DFT results

[DFT (PBE)] AgScSe2 [I41/amd, #141]: energy relative to the P4/mmm structure = -85.36 meV/atom
[DFT (PBE)] TaRuCoAl [P4mm], at 4 GPa: volume = 13.8 Å³/atom
[B3LYP] chromium sulfide bromide (CrSBr) [Pmmn, #59]: largest spin moment on one atom = 2.816 μB; vs experiment: ordered moment = 3.09 μB (orthorhombic FeOCl-type, for Cr, 1.8 K, neutron powder diffraction)
[GFN1-xTB (tight binding)] Ge2Si3Sn5 [R3m, #160]: volume = 27.9 Å³/atom
[MACE-MPA-0+D3(BJ) (machine-learned potential)] hafnium germanate (HfGeO4) [Pmn21, #31]: shear modulus (Hill average) = 102.5 GPa, Young's modulus (Hill average) = 263.7 GPa, Poisson's ratio (Hill average) = 0.286, longitudinal speed of sound in a polycrystal = 6.572 km/s, transverse speed of sound in a polycrystal = 3.600 km/s, elastic Debye temperature = 537.0 K
[DFT (PBEsol)] VSnS4 [Cmmm], at 3 GPa: density of states within about 0.2 eV of the Fermi level = 0.365 states/eV per atom, spin polarisation near the Fermi level = 60.39 %, largest spin moment on one atom = 1.070 μB
[DFT (PBE)] ZnAs [Pbca]: volume = 20.1 Å³/atom; vs experiment: volume = 19.49 Å³/atom (300 K, diffraction)
[EAM (force field)] Ti2NiAl3 [Pmm2] (remark: without LO-TO splitting): top optical phonon = 309 cm-1
[DFT (PBE)] PtSe4Zr, sheet: mean distance to the nearest neighbour = 2.591 Å, height between the outermost atoms = 3.214 Å, lattice constant a = 3.772 Å, lattice constant b = 6.195 Å, mean distance from the Zr site to its 6 nearest neighbours = 2.701 Å
[DFT (PBE)] Cu3NiPt2 [P-3m1, #164], (0001) plane strained biaxially by +2%: density of states within about 0.2 eV of the Fermi level = 0.868 states/eV per atom, spin polarisation near the Fermi level = -50.23 %, largest spin moment on one atom = 0.749 μB, energy relative to the unstrained cell = 9.608 meV/atom, mean in-plane stress, positive in tension = 5.645 GPa
[DFT (PBEsol)] MoN2Ta [P4/mmm, #123]: volume = 10.2 Å³/atom
[MACE-MPA-0 (machine-learned potential)] MoN2W [Cc, #9], (001) plane strained biaxially by -1% (remark: doubtful): energy relative to the unstrained cell = 6.013 meV/atom, mean in-plane stress, positive in tension = -9.992 GPa
[BLYP] layered LiCoO2 [R-3m], -1.5% biaxial strain in the (11-20) plane (remark: without LO-TO splitting): top optical phonon = 568 cm-1; vs experiment: unstrained LiCoO2 (rhombohedral layered, R-3m): highest zone-centre phonon = 595 cm⁻¹ (Raman spectroscopy)
[DFT (PBE)] HfZr4O10 [I4/mmm] (remark: doubtful: it includes the strain energy of another functional's geometry): energy of formation = -3.41 eV/atom
[hybrid DFT (HSE06)] GeSb2Se4, sheet: calculated smallest direct gap = 0.614 eV
[MS2] SrWO3 [Pm-3m], on the lattice of BaWO3: density of states within about 0.2 eV of the Fermi level = 0.352 states/eV per atom